Li2HgHfF8 in I-4, #82
functional: r2SCAN + spin-orbit coupling
valence-band spin splitting Δv: 77 meV
conduction band spin-splitting energy: 0.00 meV

Ca3RuO6 in P21/c, #14
functional: DFT (r2SCAN)
shear modulus: 57.5 GPa
modulus of elasticity in tension: 150 GPa
transverse contraction ratio: 0.31
theoretical density: 4.17 g/cm3
bulk modulus B: 129 GPa
universal anisotropy index A^U: 0.37

Mn2VAl in Fm-3m, #225
functional: DFT (r2SCAN)
total magnetic moment per atom: 1.04 μB per atom
experiment: saturation moment per atom 0.475 μB (4.2 K, magnetisation)

K(O2)F2 in C2/m, #12
functional: r2SCAN+rVV10
dNN(O–O): 1.16 Å
NN O–F separation: 2.06 Å
NN K–F separation: 2.59 Å

Na2In3Ge in Cm, #8
functional: DFT (r2SCAN)
imaginary part of the dielectric constant due to interband transitions at 3 eV: 17
imaginary part of the dielectric constant due to interband transitions at 5 eV: 4.0

Rb2AgFeCl6 in Fm-3m, #225
functional: r2SCAN+U+rVV10
Cl 3p PDOS per atom integrated over occupied states: 5.6
chlorine 3p band centre (filled states only, valence band top at zero): -2.73 eV

Hf2Ni2Ir4B in I4/mmm, #139
functional: DFT (r2SCAN)
Hf 5d PDOS per atom integrated over occupied states: 2.9
occupied Hf 5d band center relative to the Fermi level: -3.59 eV
Ni 3d PDOS per atom integrated over occupied states: 8.8
occupied Ni 3d band center relative to the Fermi level: -2.12 eV
Ir 5d PDOS per atom integrated over occupied states: 8.0
occupied Ir 5d band center relative to the Fermi level: -3.46 eV

ZnNiO2 in R-3m, #166
functional: r2SCAN+U
elastic stiffness constant C11: 322 GPa
elastic stiffness constant C12: 147 GPa
elastic stiffness constant C13: 140 GPa
elastic stiffness constant C33: 324 GPa
elastic stiffness constant C44: 80.9 GPa
elastic stiffness constant C14: -8.4 GPa

TaRh5In4 in P4/mmm, #123
functional: DFT (r2SCAN)
450 nm reflectance: 45 %
550 nm reflectance: 49 %
633 nm reflectance: 50 %
650 nm reflectance: 51 %

HfNbNiSi2 in C2/m, #12
functional: DFT (r2SCAN)
elastic stiffness constant C46: 14.7 GPa

Y2VO5 in C2/c, #15
functional: r2SCAN+U
density of states effective mass for electrons: 12 m0
CB effective density of states at 300 K: 1e+21 cm^-3
E(next same-spin CB) − E(lowest CB): 0.00 eV
E_CBM(opposite spin) − E_CBM: 0.69 eV
hole effective mass mp*: 10 m0
valence-band density-of-states effective mass: 6.2 m0

Sc8Sn in I4/mmm
functional: DFT (r2SCAN)
dNN(Sc–Sc): 3.15 Å
NN Sc–Sn separation: 3.16 Å